{"compound": "Ga8PAs7", "space_group": "Cm, monoclinic", "method": "r2SCAN", "enthalpy of formation [eV/atom]": -0.5}
{"compound": "TiMoTe4", "space_group": "P-6m2, hexagonal", "method": "rVV10", "electronic density of states near the Fermi level (within about 0.4 eV) [states/eV per atom]": 0.428}
{"compound": "ZrTiO4", "space_group": "I-4m2", "method": "HSEsol", "calculated direct band gap [eV]": 3.937, "measured": "ZrTiO4 (alloy, Pbcn): band gap = 3.65 eV (diffuse reflectance at room temperature)"}
{"compound": "GaN", "system": "slab cut parallel to the (10-10) plane, about 8 Å thick, with Al for the outermost Ga", "method": "PBE", "electron affinity [eV]": 3.6}